Computed values

1. Mn₅Si₂.₂₅Ge₀.₇₅ (space group P6₃/mcm), configurationally random alloy: r2SCAN meta-GGA mean atomic volume 13.0 Å³/atom
2. LaGdO3 (space group Ia-3), random alloy: r2SCAN meta-GGA mean atomic volume 17.0 Å³/atom
3. LiNb₀.₆₂₅Ta₀.₃₇₅O₃ (space group R3c), configurationally random alloy: r2SCAN meta-GGA mean atomic volume 10.6 Å³/atom
4. I₆SbY (space group C2): r2SCAN+rVV10 mean atomic volume 42.1 Å³/atom
5. B2 MnZn (space group Pm-3m): r2SCAN meta-GGA mean atomic volume 14.1 Å³/atom; vs measured: volume = 14.47 Å³/atom (diffraction)
6. MnCrB (space group I4/mcm), configurationally random alloy: r2SCAN meta-GGA mean atomic volume 9.3 Å³/atom
7. AgAlS1.25Se0.75 (space group I-42d), random alloy: r2SCAN meta-GGA mean atomic volume 22.4 Å³/atom
8. GeRhSr₂ (space group R3m): r2SCAN+rVV10 mean atomic volume 32.5 Å³/atom
9. Al₀.₉₃₃Rh₀.₀₆₇P (space group F-43m), configurationally random alloy: r2SCAN meta-GGA mean atomic volume 20.4 Å³/atom
10. Al₂.₅Fe₁.₅C₃ (space group R-3m), configurationally random alloy: r2SCAN meta-GGA mean atomic volume 11.2 Å³/atom
11. Ta₂V₀.₅Co₀.₅O₆ (space group P4₂/mnm), configurationally random alloy: r2SCAN+U mean atomic volume 11.5 Å³/atom
12. Gd₀.₈₇₅Ca₀.₁₂₅TiO₃ (space group Pnma), configurationally random alloy: r2SCAN+U mean atomic volume 11.8 Å³/atom